Calculated properties

With HSE, we obtain for Pb₆SSe₂Te₃ (space group P3m1, No. 156) a calculated width of the largest electronic gap close to EF of 0.826 eV and a calculated energy of the lowest unoccupied state relative to the highest occupied state of 0.826 eV. With r²SCANh, we obtain for InAl2P3 (space group P3m1) a calculated width of the largest electronic gap close to EF of 2.060 eV and a calculated energy of the lowest unoccupied state relative to the highest occupied state of 2.060 eV. With HISS, we obtain for GeBi₄Te₇ (space group P-3m1, No. 164) a calculated width of the largest electronic gap close to EF of 0.900 eV and a calculated energy of the lowest unoccupied state relative to the highest occupied state of 0.900 eV. As measured, GeBi4Te7 (P-3m1) has a band gap of 0.21 eV (electrical resistivity). Calculations on the neutral O self-interstitial in CaGa₂As₂O₇ (space group R32, No. 155) (simulation box of 36 atoms) with HSE yield a calculated width of the largest electronic gap close to EF of 5.052 eV and a calculated energy of the lowest unoccupied state relative to the highest occupied state of 5.052 eV. With HSE, we obtain for In2Ga2SSe3 (space group P3m1) a calculated width of the largest electronic gap close to EF of 1.572 eV and a calculated energy of the lowest unoccupied state relative to the highest occupied state of 1.572 eV. With HSE, we obtain for Mo at the Ge position in clinopyroxene MgGeO₃ (1 of 8 replaced) a calculated width of the largest electronic gap close to EF of 2.071 eV, a calculated energy of the lowest unoccupied state relative to the highest occupied state of 2.046 eV and a net magnetic moment of the simulation cell (spin only) of 2 μB. As measured, undoped MgGeO3 (Pbca) has an optical gap of 5.68 eV (polycrystal, 295 K, diffuse reflectance). Calculations on MgCd₄ZnS₆ (space group Pm, No. 6) with mBJ yield a calculated width of the largest electronic gap close to EF of 2.912 eV and a calculated energy of the lowest unoccupied state relative to the highest occupied state of 2.912 eV. Calculations on Li substituting for Zn (site 3 of 6) in Mg2Zn6S5Se3 (space group P3m1) (1 in 18) with r²SCAN+SOC yield a calculated width of the largest electronic gap close to EF of 1.993 eV and a calculated energy of the lowest unoccupied state relative to the highest occupied state of 0.000 eV.